Calculated properties

Calculations on Co₄NbTi in Pmma (ε_biax = +0.8% in the (010) plane) with GGA-PBEsol yield a cell parameter a of 4.705 Å, a unit-cell edge length b of 4.640 Å, a lattice parameter c of 6.655 Å, a D_calc of 8.605 g/cm^3, a mean distance to the closest neighbouring atom of 2.460 Å and a distance from niobium to the closest atom in its first coordination shell of 2.737 Å. Calculations on GaZr₂S₃ in P-3m1 (under an applied pressure of 0.5 GPa) with GGA-PBE yield a cell parameter a of 3.717 Å, a lattice parameter c of 9.905 Å, a D_calc of 4.881 g/cm^3, a mean distance to the closest neighbouring atom of 2.650 Å and an average distance from the Ga site to its 12 nearest neighbors of 3.327 Å. Calculations on SnBaO₂S in P4/mmm with GGA-PBEsol yield a cell parameter a of 4.238 Å, a lattice parameter c of 4.968 Å, a D_calc of 5.957 g/cm^3, a mean distance to the closest neighbouring atom of 2.368 Å, a distance from tin to the closest atom in its first coordination shell of 2.119 Å and a d_max from Sn to its first coordination shell of 2.119 Å. Calculations on BiSb₃SeTe₅ in Cm (ε_biax = -2% in the (001) plane) with r2SCAN+D3(BJ) yield a cell parameter a of 7.238 Å, a unit-cell edge length b of 4.180 Å, a lattice parameter c of 21.08 Å, a D_calc of 6.771 g/cm^3, a mean distance to the closest neighbouring atom of 3.002 Å and a distance from tellurium to the closest atom in its first coordination shell of 2.971 Å. Calculations on ordered CsPbCl₁.₅I₁.₅ in P-4m2 (under an applied pressure of 3 GPa) with GGA-PBE yield a cell parameter a of 5.809 Å, a lattice parameter c of 11.83 Å, a D_calc of 4.855 g/cm^3, a mean distance to the closest neighbouring atom of 3.080 Å, a distance from iodine to the closest atom in its first coordination shell of 2.967 Å and a d_max from I to its first coordination shell of 3.195 Å. Calculations on a freestanding sheet of WNbTe₄ (uniaxially strained by +1% along a shortest lattice vector) with DFT-LDA yield a cell parameter a of 3.547 Å, a unit-cell edge length b of 6.069 Å, a mean distance to the closest neighbouring atom of 2.718 Å, a vertical distance between the top and bottom atoms of 3.815 Å, a distance from tungsten to the closest atom in its first coordination shell of 2.694 Å and a d_max from W to its first coordination shell of 2.730 Å. When SiO2 (hexagonal) at ambient pressure is measured, the density is 2650 kg/m³ (298 K). Calculations on SiO₂ in I4/mmm (under an applied pressure of 6 GPa) with GGA-PBEsol yield a cell parameter a of 8.813 Å, a lattice parameter c of 5.223 Å, a D_calc of 1.968 g/cm^3, a mean distance to the closest neighbouring atom of 1.590 Å and a minimum nearest-neighbour distance for Si of 1.587 Å. Calculations on a sheet of MoSeTe with GGA-PBE yield a cell parameter a of 3.309 Å, a unit-cell edge length b of 6.316 Å, a mean distance to the closest neighbouring atom of 2.617 Å and a vertical distance between the top and bottom atoms of 3.725 Å. With GGA-PBEsol, we obtain for In2Ga3Sb5 in I-4m2 (+1.6% biaxial strain in the (001) plane) a cell parameter a of 4.506 Å, a lattice parameter c of 30.83 Å, a D_calc of 5.558 g/cm^3, a mean distance to the closest neighbouring atom of 2.718 Å, a distance from antimony to the closest atom in its first coordination shell of 2.682 Å and a d_max from Sb to its first coordination shell of 2.804 Å. With GGA-PBEsol, we obtain for ordered K₀.₅Li₀.₅TaO₃ in R32 (under an applied pressure of 3 GPa) a cell parameter a of 5.444 Å, a lattice parameter c of 13.69 Å, a D_calc of 7.148 g/cm^3, a mean distance to the closest neighbouring atom of 2.054 Å, a distance from oxygen to the closest atom in its first coordination shell of 1.963 Å and a d_max from O to its first coordination shell of 1.994 Å. Calculations on Sn₉Ni₃Tb₂ in Cmcm with GGA-PBE yield a cell parameter a of 14.05 Å, a unit-cell edge length b of 7.851 Å and a lattice parameter c of 11.46 Å. Calculations on ordered Sn₀.₂₅Si₀.₇₅C in P-43m ([111] axis strained uniaxially by +1.6%) with DFT-LDA yield a cell parameter a of 4.510 Å, a D_calc of 4.545 g/cm^3, a mean distance to the closest neighbouring atom of 1.928 Å, a distance from tin to the closest atom in its first coordination shell of 2.094 Å, a d_max from Sn to its first coordination shell of 2.105 Å and a mean transverse strain ε_trans of -0.203 %. Calculations on AlGa₂In₃N₆ in P3m1 ([11-20] axis strained uniaxially by +1.5%) with GGA-PBEsol yield a cell parameter a of 3.342 Å, a lattice parameter c of 16.37 Å, a D_calc of 6.177 g/cm^3, a mean distance to the closest neighbouring atom of 2.005 Å, a distance from gallium to the closest atom in its first coordination shell of 1.928 Å and a d_max from Ga to its first coordination shell of 2.032 Å. As measured, HgCl (I4/mmm) has a = 4.45, c = 10.89 Å (calomel, tetragonal). With r2SCAN+D3(BJ), we obtain for HgCl in I4/mmm (remark: doubtful) a cell parameter a of 4.443 Å. Experiment gives Ga2Au (Fm-3m) a = 6.075 Å (fluorite type). Calculations on fluorite-type Ga₂Au with GGA-PBEsol yield a cell parameter a of 6.083 Å, a D_calc of 9.930 g/cm^3 and a mean distance to the closest neighbouring atom of 2.634 Å. As measured, unstrained Mn2LaSi2 (I4/mmm) has a = 4.114, c = 10.611 Å (diffraction). Calculations on Mn₂LaSi₂ in I4/mmm (ε_biax = +1.5% in the (001) plane) with GGA-PBEsol yield a cell parameter a of 4.026 Å, a lattice parameter c of 10.34 Å, a D_calc of 6.046 g/cm^3, a mean distance to the closest neighbouring atom of 2.524 Å, a distance from lanthanum to the closest atom in its first coordination shell of 3.144 Å and a d_max from La to its first coordination shell of 3.276 Å.